LAK gives L12 scandium trialuminide an isotropic modulus of rigidity of 81.8 GPa, an isotropic Young's modulus of 192 GPa, a ν (polycrystalline) of 0.173, an elastic constant C11 of 204 GPa, an elastic constant C12 of 44.5 GPa and an elastic constant C13 of 44.5 GPa. Experiment gives it a shear modulus of 68 GPa, a Young's modulus of 166 GPa (295 K) and a Poisson's ratio of 0.201.
optB86b-vdW gives cubic barium difluoride (space group Fm-3m, No. 225) an isotropic modulus of rigidity of 24.4 GPa, an isotropic Young's modulus of 64.4 GPa, a ν (polycrystalline) of 0.319, an elastic constant C11 of 91.8 GPa, an elastic constant C12 of 43.2 GPa and an elastic constant C13 of 43.2 GPa. Measurements on BaF2 (Fm-3m) find a shear modulus of 25.1 GPa (fluorite), a Young's modulus of 65.6 GPa (295 K, Hill average of single-crystal elastic constants), a Poisson's ratio of 0.31 (fluorite), a C11 of 90.7 GPa (293 K) and a C12 of 42 GPa (300 K).
optB88-vdW predicts that hcp elemental erbium has an isotropic modulus of rigidity of 29.2 GPa, an isotropic Young's modulus of 72.4 GPa, a ν (polycrystalline) of 0.240, an elastic constant C11 of 83.0 GPa, an elastic constant C12 of 25.5 GPa and an elastic constant C13 of 27.0 GPa. Experiment gives Er (P63/mmc) a shear modulus of 29.6 GPa (hcp), a Young's modulus of 73.4 GPa (hcp), a Poisson's ratio of 0.238 (derived from other measured elastic data), a C11 of 86.3 GPa (hcp, single crystal, 298 K, adiabatic), a C12 of 30.5 GPa (hcp, single crystal, 298 K, adiabatic) and a C13 of 22.7 GPa (hcp, single crystal, 298 K, adiabatic).
HSE predicts that aluminate sodalite Ca₄Al₆WO₁₆ (space group I-43m, No. 217) has an isotropic modulus of rigidity of 37.5 GPa, an isotropic Young's modulus of 98.7 GPa, a ν (polycrystalline) of 0.315, an elastic constant C11 of 116 GPa, an elastic constant C12 of 75.3 GPa and an elastic constant C13 of 75.3 GPa.
PBE+D3 gives lithium azide (space group C2/m, No. 12) an isotropic modulus of rigidity of 14.8 GPa, an isotropic Young's modulus of 39.5 GPa, a ν (polycrystalline) of 0.332, an elastic constant C11 of 68.4 GPa, an elastic constant C12 of 21.0 GPa and an elastic constant C13 of 16.2 GPa.
AM05 gives wurtzite aluminium nitride an isotropic modulus of rigidity of 120 GPa, an isotropic Young's modulus of 300 GPa, a ν (polycrystalline) of 0.251, an elastic constant C11 of 380 GPa, an elastic constant C12 of 135 GPa and an elastic constant C13 of 107 GPa. When it is measured, the shear modulus is 130 GPa (polycrystal, ultrasonic), the Young's modulus is 310 GPa (hexagonal), the Poisson's ratio is 0.25 (ceramic, hot-pressed), the C11 is 411 GPa (wurtzite, single crystal, Brillouin scattering), the C12 is 149 GPa (wurtzite, 298 K) and the C13 is 98.9 GPa (single crystal, 300 K).
DFT-LDA predicts that BaZnF4 (space group Cmc21) has an isotropic modulus of rigidity of 28.1 GPa, an isotropic Young's modulus of 74.0 GPa, a ν (polycrystalline) of 0.317, an elastic constant C11 of 160 GPa, an elastic constant C12 of 52.1 GPa and an elastic constant C13 of 75.2 GPa.
rev-vdW-DF2 gives Bi₂Ga₄O₉ (space group Pbam, No. 55) an isotropic modulus of rigidity of 51.2 GPa, an isotropic Young's modulus of 130 GPa, a ν (polycrystalline) of 0.265, an elastic constant C11 of 123 GPa, an elastic constant C12 of 69.1 GPa and an elastic constant C13 of 54.1 GPa.